DFT results

Br3 Cd1 Cs1 (space group No. 194), ε_[11-20] = +2%, uniaxial | PBE+D3(BJ) | volume 34.5 Å^3/atom; vs experiment: unstrained Br3 Cd1 Cs1 (P63mc): volume = 34.87 Å³/atom (293 K, diffraction)